Co2MoNbSi2 (Pmn21, No. 31)
functional: r2SCAN
B0: 244 GPa

Pt2La2O7 (Fd-3m, No. 227)
functional: PBEsol
ΔHf: -2.0 eV per atom

In23MnAs7TeSe24 (Cm, No. 8)
functional: r²SCAN+rVV10
ΔHf: -0.6 eV per atom

Ni3Cd2Sn (P6/mmm)
functional: r2SCAN
density ρ: 8.55 g/cm³
formation energy with respect to competing phases: 12 meV atom⁻¹
cohesive energy: 3.32 eV per atom
N(EF): 0.37 per eV per atom

TiBa4O6 (I4/mmm, No. 139)
functional: r2SCAN
weighted surface energy of the Wulff shape: 0.55 J/m2
percentage of total facet area from the dominant form in the equilibrium morphology: 43 %
Wulff shape flatness: 1.4
Wulff shape elongation: 1
ECS sphericity: 0.83
E_form (5 nm NP): -2.996 eV per atom

Cu2SiTe3 (Cc, No. 9)
functional: HSE06
computed Eg^dir: 0.82 eV
computed energy gap including spin-orbit interaction: 0.65 eV
density ρ: 5.66 g/cm³
formation energy with respect to competing phases: -5 meV atom⁻¹
lab value: Cu2SiTe3 (cubic): density = 5.47 g/cm³ (possibly tetragonal)

gadolinium titanate (Fd-3m, No. 227)
functional: r2SCAN
maximum local magnetic moment: 6.82 μB
net magnetization: 0.00 T
E(lowest non-FM order) − E(FM): -3 meV per magnetic atom
lab value: ordered moment = 7 μB (pyrochlore, polycrystal, for Gd, 0.8 K, on the ordered three quarters of Gd spins, intermediate phase, 160Gd-enriched, polarised neutron diffraction)

Al2YC2 (P63/mmc, No. 194)
functional: r2SCAN
density ρ: 4.01 g/cm³
formation energy with respect to competing phases: 65 meV atom⁻¹
cohesive energy: 5.70 eV per atom

Al2MgC2 (P42/nmc, No. 137)
functional: HSEsol
computed Eg^dir: 1.49 eV
density ρ: 2.84 g/cm³
formation energy with respect to competing phases: 76 meV atom⁻¹

Y7LiSi8 (Pmmn, No. 59)
functional: r2SCAN
magnetic moment per atom: 0.0 μ_B/atom

CsCl-type PdLi (Pm-3m, No. 221)
functional: r2SCAN
magnetic moment per atom: 0.0 μ_B/atom

orthorhombic Pr2SiO4Te
functional: HSE06
remark: 4f levels left out
computed energy gap: 2.9 eV

Ti9Hf2SbO24 (P2, No. 3)
functional: HSE06
atomic volume: 11 Å3/atom

GeSi35C36 (P3m1, No. 156)
functional: r2SCAN
formation energy with respect to competing phases: 28 meV atom⁻¹

AlIn2Mg3P3Se2S (Pmc21, No. 26)
functional: r²SCAN+rVV10
atomic volume: 24 Å3/atom

CdPtO3 (R-3)
functional: r2SCAN
magnetic moment per atom: 0.0 μ_B/atom

LiSr2IrO6 (I4/m)
functional: r2SCAN
ΔHf: -2.0 eV per atom

MnBi2O4 (P42/mbc, No. 135)
functional: r²SCAN+rVV10
ΔHf: -1.5 eV per atom

RbSc4Zr3N8 (R-3m)
functional: r2SCAN
B0: 180 GPa

PtRb2Te2 (Immm, No. 71)
functional: r²SCAN+rVV10
atomic volume: 34 Å3/atom

Pb2Sc3N2 (R-3m, No. 166)
functional: r2SCAN
ΔHf: -1.3 eV per atom

La5YO14N2 (P-1, No. 2)
functional: HSE06
computed Eg^dir: 3.31 eV

magnesium sulphate (Cmcm, No. 63)
functional: r2SCAN
atomic volume: 11 Å3/atom
lab value: volume = 10.96 Å³/atom (4 K, diffraction)

NiZn15Si16P32 (P2), neutral Zn vacancy, Zn-rich
functional: r2SCAN
formation enthalpy: 3.4 eV